crystal  symmetry  case  theory  remark  net magnetic moment μ [μ_B/atom]  experiment
hexagonal LaCeCu₂Si₂  P-6m2  2/2 superlattice  r2SCAN meta-GGA  -  0.15  -
tetragonal Co₂Ir₂Rh  P4/n  2/2 superlattice  r2SCAN meta-GGA  -  0.92  -
tetragonal MnCu₄ZnGa₂  P4/mmm  -  AM05  -  0.40  -
B19 TiAu martensite  -  -  HSEsol  -  0.64  -
orthorhombic CoCu₂  Cmcm  -  HSE06 hybrid DFT  -  0.66  -
tetragonal ErVS₄  I4₁/amd  -  DFT (PBEsol)  -  0.49  -
tetragonal FeRhPt  I4mm  -  PBEsol+SOC  not the ground state  0.97  -
hexagonal AmI₃  P6₃/m  -  DFT (PBEsol)  -  1.50  -
trigonal HfVSe₂S₂  P3m1  4/4 superlattice  DFT-LDA  -  0.09  -
Gd2MoO2  I4/mmm  -  PBEsol+SOC  -  3.54  -
L12 CoPt₃  -  -  HSE06 hybrid DFT  -  0.81  saturation moment per atom 0.7 μB
hexagonal CoPtNi  P-6m2  -  DFT-LDA  -  0.96  -